* CoGa2O4 (space group Fd-3m): GGA-PBE a 8.448 Å, mass density 5.781 g/cm3, average nearest-neighbour interatomic distance 2.000 Å; vs measured: a = 8.307 Å (partly inverse spinel, inversion parameter 0.45)
* Nb₃V₂Ni₁₃ (space group Cmmm): GGA-PBE a 3.622 Å, cell parameter along the b axis 33.64 Å, lattice constant c 3.590 Å
* Cs₂LiMnC₆N₆ (space group Fm3̄m): GGA-PBE a 10.72 Å, mass density 2.608 g/cm3, average nearest-neighbour interatomic distance 1.622 Å, d_min(N–first shell) 1.177 Å, distance from nitrogen to the furthest atom in its first coordination sphere 1.177 Å; vs measured: a = 10.667 Å (diffraction)
* BaSrCd₄As₄ (space group P3̄m1), at 0.5 GPa: r²SCAN a 4.504 Å, lattice constant c 15.14 Å, mass density 6.083 g/cm3, average nearest-neighbour interatomic distance 2.838 Å, d_min(Ba–first shell) 3.305 Å, distance from barium to the furthest atom in its first coordination sphere 3.305 Å
* Ga₅PAs₄ (space group R3m), +1% biaxial strain in the (0001) plane: r²SCAN a 4.016 Å, lattice constant c 48.48 Å, mass density 4.997 g/cm3, average nearest-neighbour interatomic distance 2.433 Å, d_min(Ga–first shell) 2.365 Å, distance from gallium to the furthest atom in its first coordination sphere 2.459 Å
* HoMn₉In₂ (space group P6₃/mmc): GGA-PBE a 5.124 Å, lattice constant c 15.58 Å
* HZO (HfZrO₄) (space group P4̄m2), -3% uniaxial strain along [001]: GGA-PBEsol a 3.582 Å, lattice constant c 4.999 Å, mass density 8.639 g/cm3, average nearest-neighbour interatomic distance 2.080 Å, d_min(O–first shell) 2.075 Å, distance from oxygen to the furthest atom in its first coordination sphere 2.085 Å
* Sn₂GeSiO₈ (space group P2/m): GGA-PBE a 4.592 Å, cell parameter along the b axis 3.031 Å, lattice constant c 9.200 Å, mass density 6.046 g/cm3, average nearest-neighbour interatomic distance 1.901 Å, β (conventional cell) 91.34 degrees